DFT results

Q: What does MACE-MPA-0 (machine-learned potential) give for Sc₂AlSb (Cmcm, no. 63)?
A: The bulk modulus is 60 GPa.

Task: estimate the vdW-DF-cx result for Ca₃NbN₃ (Cmcm, no. 63).
Answer: mean electron effective mass 0.74 m_e

Task: estimate the MACE-MPA-0 (machine-learned potential) result for 2H-InAs (+1.6% equibiaxial strain in (10-10), other strain components zero).
Answer: energy relative to the unstrained cell 5.612 meV/atom and mean in-plane stress, positive in tension 1.825 GPa

Task: estimate the r2SCAN result for V₂Ni₃ (Cmcm, no. 63).
Answer: lattice constant a 12.74 Å, lattice constant b 4.383 Å, lattice constant c 4.117 Å, density 8.032 g/cm³ and mean distance to the nearest neighbour 2.445 Å

Task: estimate the PBEsol result for Ni2PbGa2 (P63/mmc).
Answer: bulk modulus 109 GPa

Q: What does r2SCAN give for Hf₂Ni₄ZnGa (P-3m1, no. 164)?
A: The lattice constant a is 4.037 Å, the lattice constant c is 7.943 Å, the density is 10.77 g/cm³ and the mean distance to the nearest neighbour is 2.487 Å.

Task: estimate the HSE06 result for cubic RbCdF3 (Pm-3m).
Answer: volume 17.7 Å³/atom

Task: estimate the v2-sregTM result for Zr₆MnAu (Cmmm, no. 65).
Answer: calculated band gap 0.00 eV

Q: What does r2SCAN+D3(BJ) give for C₆H₁₄AgN₄O₁₂ (P-1, no. 2) (under biaxial strain of +1% in the (001) plane) (remark: doubtful: the average over energy may be far from the value at the Fermi level itself, and can even change the other way)?
A: The density of states within about 0.4 eV of the Fermi level is 0.085 states/eV per atom.

Task: estimate the MS0 result for Sb₄Se₃ (R-3m, no. 166).
Answer: calculated band gap 0.00 eV

Task: estimate the MS0 result for MgBeSi2P4 (I-4).
Answer: calculated smallest direct gap 1.889 eV

Q: What does PBEsol give for Ga₃B₂SbN₃As₃ (P31m, no. 157)?
A: The volume is 14.7 Å³/atom.

Task: estimate the PBEsol result for YRh₂GaSn (P4/nmm, no. 129).
Answer: volume 18.9 Å³/atom

Task: estimate the r2SCAN+rVV10 result for Ti₂TaMoSe₈ (Cm, no. 8).
Answer: formation energy -0.96 eV/atom

Q: What does r2SCAN give for InGaB4As6 (Cm)?
A: The volume is 17.0 Å³/atom.

Q: What does OFR2 give for HfV₂In (P4/mmm, no. 123) (keeping the HfZr₂In lattice)?
A: The net magnetic moment is 1.08 μB/atom.

Q: What does r2SCAN give for Cu₂SnO₄ (C2/m, no. 12)?
A: The net magnetic moment is 0.29 μB/atom.

Experiment gives unstrained Ni2In3 (P-3m1) a volume of 17.65 Å³/atom (diffraction).
Q: What does PBEsol give for Ni2In3 (P-3m1) (-1.2% uniaxial strain along [0001])?
A: The volume is 17.2 Å³/atom.

Task: estimate the PBEsol result for Mn₇InN₂ (P4/mmm, no. 123) (remark: doubtful).
Answer: lattice constant a 3.742 Å, lattice constant c 7.675 Å, density 8.148 g/cm³ and mean distance to the nearest neighbour 2.031 Å

Task: estimate the HSE06 result for Na₂ZnSiSe₄ (I-4, no. 82) (P = 2 GPa).
Answer: mean electron effective mass 0.23 m_e

Task: estimate the PBEsol result for PtNi (R-3m, no. 166) (antiferromagnetic order between adjacent (11-20) planes).
Answer: density 16.29 g/cm³ and mean distance to the nearest neighbour 2.593 Å

Q: What does rVV10 give for BiSe₂ (P-1, no. 2) (P = 1 GPa)?
A: The lattice constant a is 4.131 Å, the lattice constant b is 5.852 Å, the lattice constant c is 7.956 Å, the density is 6.908 g/cm³, the mean distance to the nearest neighbour is 2.649 Å and the shortest distance from Bi to its first shell of neighbours is 2.754 Å.

Q: What does rev-vdW-DF2 give for Zr₃TiSe₂Te₆ (P2/m, no. 10)?
A: The formation energy is -0.96 eV/atom.

Task: estimate the r2SCAN result for Zn7S5SeTe (R3m) (+1.5% uniaxial strain along [0001], other dimensions held).
Answer: calculated band gap 0.58 eV